## GdNbO4 (C2/c), Ir substituting for Nb, 1 in 4
HSE06 results
remark: doubtful
calculated widest gap near the Fermi level: 1.571 eV
experimental value: undoped GdNbO4 (monoclinic fergusonite, C2/c): band gap 4.93 eV (powder, UV-vis diffuse reflectance)

## trigonal ZnSrLiF6 (No. 149), (11-20)-oriented surface, 5.1 Å thick film
PBEsol results
surface energy: 0.4 J/m2

## trigonal VTiN (No. 156), (11-20)-oriented surface, 5.8 Å thick film
PBEsol+SOC results
density of states within about 0.2 eV of the Fermi level: 0.834 states/eV per atom
largest spin moment on one atom: 0.667 μB
largest orbital moment on one atom, in size: 0.009 μB

## Cu2GeSSe2 (Cm), Sb substituting for Ge, 1 in 5
PBEsol results
substitution energy: 0.4 eV

## La2Cu3Al (P63/mmc)
PET-OMat-S (machine-learned potential) results
lowest optical phonon at the zone centre (negative if imaginary): 35.33 cm⁻¹

## monoclinic Sr4BaO5 (No. 12), (0 1 0)-oriented surface, 7.3 Å thick film
HSE06 results
electron affinity: 1.0 eV

## AgZn2GaSe4 (Pm), Cd substituting for Ga, 1 in 4
PBEsol results
calculated gap between filled and empty levels: 0.000 eV

## tetragonal Ir2Ti2Y (No. 139), (1 0 0)-oriented surface, 4.2 Å thick film
HSE06 results
density of states within about 0.2 eV of the Fermi level: 0.821 states/eV per atom

## AgCu3In (P-1), neutral In vacancy, 30-atom cell
PBEsol results
density of states within about 0.4 eV of the Fermi level: 0.323 states/eV per atom

## rhombohedral Cr2Ba3S6 (No. 167), substitutional As on the S site (As_S), 1 of 24 replaced
r2SCAN+rVV10 results
remark: not the ground state
calculated widest gap near the Fermi level: 0.698 eV
calculated gap between filled and empty levels: 0.698 eV

## tetragonal cobalt chromite (No. 141), substitutional Cu on the Co site (Cu_Co), 1 of 4 replaced
r2SCAN results
lattice constant a: 5.870 Å
lattice constant c: 8.357 Å
mean distance from the doped site to its 4 nearest neighbours: 1.993 Å
change in volume per atom: -0.141 %

## tetragonal SnNb2Ti (No. 131), substitutional Zr on the Nb site (Zr_Nb), 1 of 16 replaced
PBEsol results
substitution energy: -0.1 eV